First-principles data

crystal & symmetry & case & theory & remark & result & experimental value \\
\hline
tetragonal potassium sodium magnesium arsenide KNaMg$_{2}$As$_{2}$ & P4mm, No. 99 & - & DFT-LDA & doubtful & hole effective mass m$_{h}$* harmonically averaged over directions 0.273 m_0 & - \\
tetragonal strontium iron oxide Sr$_{3}$Fe$_{2}$O$_{6}$ & I4/mmm, No. 139 & - & DFT-LDA & - & formation energy per atom -2.51 eV per atom & formation enthalpy = -684.6 kcal/mol (298 K) \\
monoclinic In$_{3}$AlGaN$_{2}$Sb$_{3}$ & Cm, No. 8 & - & DFT (PBE) & - & mean Sb-site bond distance (CN = 4) 2.804 Å & - \\
rhombohedral rhenium silver chloride ReAg$_{2}$Cl$_{6}$ & R$\bar{3}$, No. 148 & - & rVV10 & not the ground state & lattice constant a 6.563 Å; unit-cell edge length c 16.89 Å; crystal density 4.859 g cm⁻³; average distance from each atom to its closest neighbor 2.435 Å & a = 6.573, c = 16.731 Å (293 K, diffraction) \\
TaNbW2S8 & Pm & - & WC & doubtful: it includes the strain energy of another functional's geometry & formation energy per atom -0.78 eV per atom & - \\
trigonal GeSi$_{2}$ & P$\bar{3}$m1, No. 164 & - & GFN1-xTB (tight binding) & - & V/N 22.7 Å³/atom & - \\
monoclinic GeSiN$_{2}$O & Cc, No. 9 & - & PBEsol+D3(BJ) & - & computed band gap E$_{g}$ 3.85 eV & - \\
rhombohedral lithium manganese tantalum oxide Li$_{2}$MnTa$_{3}$O$_{8}$ & R3m, No. 160 & under uniaxial strain of +2% in the [0001] direction & DFT (PBEsol) & - & electronic density of states near the Fermi level (within about 0.4 eV) 0.282 states/eV per atom; spin polarisation in the vicinity of the Fermi level 6.35 %; maximum atom-resolved spin moment 4.155 Bohr magnetons; strain energy 1.444 meV/atom; tension-positive uniaxial stress 2.401 GPa & - \\
tetragonal gallium aluminum phosphide GaAl$_{2}$P$_{3}$ & I$\bar{4}$m2, No. 119 & -2% (100) biaxial strain & DFT-LDA & - & electron band mass 0.33 m_0 & - \\
Sr2PbTiO6 & P4/mmm & - & rSCAN & doubtful: it includes the strain energy of another functional's geometry & formation energy per atom -2.63 eV per atom & - \\
monoclinic intermetallic Co$_{3}$Pd$_{2}$Ni$_{3}$ & Pm, No. 6 & - & r2SCAN+rVV10 & doubtful: it includes the strain energy of another functional's geometry & formation energy per atom 0.09 eV per atom & - \\
monoclinic niobium vanadium oxide NbVO$_{5}$ & Cm, No. 8 & -3.6% (001) biaxial strain & PET-MAD-S 1.6 (machine-learned potential) & - & V/N 13.0 Å³/atom & - \\
monoclinic Sn$_{4}$Se$_{5}$S$_{3}$ & Cm, No. 8 & under uniaxial strain of +1% in the [100] direction & DFT (PBE) & - & electron band mass 0.37 m_0 & - \\
In2Ge2O7 & Fd-3m & at 4 GPa & HSE06@PBE & - & computed E$_{g}$^dir 3.230 eV & In2Ge2O7 (C2/m) at ambient pressure: band gap = 4.43 eV \\
Li2Ca4ZnCd & R-3m & +1.5% biaxial strain in the (0001) plane & DFT (PBEsol) & - & V/N 27.4 Å³/atom & - \\
monoclinic TaSiC$_{2}$ & Pm, No. 6 & - & CHGNet 0.3.0 (machine-learned potential) & - & V/N 12.2 Å³/atom & - \\
orthorhombic intermetallic Ag$_{3}$Cu$_{3}$In$_{2}$ & Pmm2, No. 25 & - & PET-OMat-S (machine-learned potential) & without LO-TO splitting & highest phonon wavenumber at q = 0 (without LO–TO splitting) 188 cm⁻¹ & - \\
Ge2Au2Te5 & P-3m1 & - & rev-vdW-DF2 & - & V/N 25.7 Å³/atom & - \\
trigonal TiSiC$_{2}$ & P3m1, No. 156 & +2.4% (0001) biaxial strain & DFT (PBE) & - & (0001) out-of-plane strain -1.349 % & - \\
rhombohedral Bi$_{3}$SbTe$_{6}$ & R3m, No. 160 & +1% biaxial strain in (001), no Poisson relaxation & GFN1-xTB (tight binding) & - & strain energy 1.821 meV/atom; average of the two in-plane principal stresses (tension taken as positive) 0.949 GPa & - \\
orthorhombic chromium sulfide bromide & Pmmn, No. 59 & opposite spins on successive (010) layers & rev-vdW-DF2 & - & net magnetic moment μ 0.00 Bohr magnetons per atom & CrSBr (orthorhombic layered van der Waals, Pmmn): saturation moment per atom = 0.9167 μB (single crystal, in a saturating field, magnetization) \\
trigonal Ga$_{2}$SeS & P$\bar{3}$m1, No. 164 & - & DFT-LDA & - & V/N 22.2 Å³/atom & - \\
GaI3 & - & sheet & DFT (PBE) & - & lowest q = 0 optical phonon frequency ν$_{opt}$ (minus sign if imaginary) 40.62 cm⁻¹ & - \\
orthorhombic gallium aluminum phosphide GaAlP$_{2}$ & Pmc2$_{1}$, No. 26 & +3.38% shear deformation between [010] and [001] & PBE+SOC & - & electron band mass 0.32 m_0 & - \\